First-principles data

GGA-PBEsol run on tetragonal Li3AgCl4 (lithium silver chloride) (I-42m) finished: electron effective mass = 0.47 m_0
HSE06+D3 run on hexagonal ZrS2 (zirconium sulfide) (P6_3mc), +1% uniaxial strain along [11-20] finished: V/N = 23.6 Å³/atom
WC run on CuAl2-type Zr2Ni finished: electronic DOS in a window of about ±0.4 eV centered on the Fermi energy = 1.166 states/eV per atom
PET-MAD-S 1.6 (machine-learned potential) run on cubic PtInSi (platinum indium silicide) (F-43m) finished: compression modulus = 120 GPa
SevenNet-0 (machine-learned potential) run on orthorhombic TaPSe (Immm) finished: lowest optical phonon frequency at Γ (imaginary shown as negative) = 69.42 cm⁻¹
GW (G0W0 from HSE06) run on trigonal NaLaSe2 (sodium lanthanum selenide) (P-3m1) finished: calculated minimum direct band gap = 3.834 eV
RPA@r2SCAN run on ε-Hf3N2 finished: formation energy from the elements = -1.50 eV/atom
MS2 run on trigonal KTlO2 (potassium thallium oxide) (P-3m1) finished: V/N = 16.1 Å³/atom
GGA-PBEsol run on triclinic CsGeTeS2 (P1) finished: Hill shear modulus = 6.79 GPa, E_VRH = 17.56 GPa, νH = 0.293, speed of sound (longitudinal, polycrystalline) = 2.429 km/s, speed of sound (shear waves, polycrystal) = 1.313 km/s
rSCAN run on cubic Sc-Hf-Ir-Ag compound ScHfIrAg (F-43m) finished: V/N = 18.2 Å³/atom
rev-vdW-DF2 run on orthorhombic Sc-Ru-Sn compound Sc2Ru3Sn (Cmmm) finished: formation energy from the elements = -0.49 eV/atom
HSE run on PdPt2Sb2 (R-3m), -2% uniaxial strain along [1-100] finished: calculated band gap Eg = 0.00 eV
PET-MAD-S 1.6 (machine-learned potential) run on HfZrTi2Si2 (Cm) finished: lowest optical phonon frequency at Γ (imaginary shown as negative) = 122.5 cm⁻¹
MACE-MPA-0 (machine-learned potential) run on MgSc2Pd3 (P4/mmm), at 2.5 GPa finished: V/N = 17.1 Å³/atom
LDA run on GaAl2BP4 (R3m) finished: formation energy from the elements = -0.35 eV/atom
PET-OMat-S (machine-learned potential) run on rhombohedral Ni-Pt-Ag-Bi compound Ni2PtAg3Bi6 (R-3) finished: formation energy from the elements = -0.04 eV/atom
r²SCAN run on MgSe2 (R-3m), +3.6% biaxial strain in the (0001) plane finished: elastic strain energy = 17.90 meV per atom, direction-averaged in-plane stress σip (positive for tension) = 3.020 GPa
GGA-PBEsol run on Hf2C (R-3m) finished: elastic-constant Debye temperature TD = 322.3 K
HSE12s+SOC run on orthorhombic Ti-W-Pd compound Ti3WPd2 (Cmmm), at 1.5 GPa finished: calculated band gap Eg = 0.00 eV
GGA-PBEsol run on L12 Ni3Fe (Pm-3m) finished: V/N = 10.6 Å³/atom; vs lab value: volume = 11.14 Å³/atom (diffraction)
r²SCAN run on tetragonal Au4CuSi (gold copper silicide) (P4/mmm) (remark: doubtful: the k-mesh, or the interpolation on it, may be too coarse) finished: resistivity ρ at 300 K = 12.6 micro-ohm cm
PBEsol+DMFT run on orthorhombic Hf2CrN (hafnium chromium nitride) (Immm), on the lattice of Hf2TiN finished: maximum long-time d-shell magnetic moment in the paramagnetic phase = 2.747 μB, instantaneous d-shell moment (maximum over sites) = 3.202 μB
HSE run on trigonal MgPb2S3 (magnesium lead sulfide) (P3m1) finished: calculated minimum direct band gap = 1.999 eV
rev-vdW-DF2 run on trigonal SiP (P-3m1), -1% biaxial strain in the (0001) plane finished: V/N = 20.3 Å³/atom; vs lab value: unstrained SiP (Cmc21): volume = 20.64 Å³/atom (293 K, diffraction)
HSE run on triclinic Ba2Sr2Ti2Te3Se5 (P1) finished: calculated band gap Eg = 2.52 eV
PET-MAD-S 1.6 (machine-learned potential) run on tetragonal In-Sc-Ag compound InSc3Ag2 (P4/mmm) finished: Hill shear modulus = 32.56 GPa, E_VRH = 84.74 GPa, stiffness matrix element C11 = 95.06 GPa, stiffness matrix element C12 = 55.41 GPa, stiffness matrix element C13 = 61.28 GPa, stiffness matrix element C33 = 93.18 GPa
GGA-PBEsol run on tetragonal BaSrCuO2Se (I4/mmm), +0.5% biaxial strain in the (001) plane finished: lowest optical phonon frequency at Γ (imaginary shown as negative) = 84.14 cm⁻¹
HSE run on rhombohedral Li2CN2 (R-3m) finished: volumetric mass density = 1.685 g cm⁻³, average distance from each atom to its closest neighbor = 1.540 Å, unit-cell parameter a = 3.527 Å, c-axis length = 14.79 Å, Li-site bond length averaged over the 6 nearest neighbours = 2.232 Å; vs lab value: Li2CN2 (tetragonal, I4/mmm): density = 1.51 g/cm³
r²SCAN run on rhombohedral InGa2Te2 (indium gallium telluride) (R3m) finished: lowest optical phonon frequency at Γ (imaginary shown as negative) = 57.54 cm⁻¹
GGA-PBEsol run on orthorhombic Mo-Pt-Ni compound Mo2PtNi (Cmmm) finished: lowest optical phonon frequency at Γ (imaginary shown as negative) = 78.67 cm⁻¹
rVV10 run on HfPtS4 (P-3m1), -1% biaxial strain in the (0001) plane finished: lowest optical phonon frequency at Γ (imaginary shown as negative) = 27.54 cm⁻¹
HSE run on InAl3P3Sb (Pmm2), +3% biaxial strain in the (001) plane, other dimensions held finished: lowest optical phonon frequency at Γ (imaginary shown as negative) = 69.31 cm⁻¹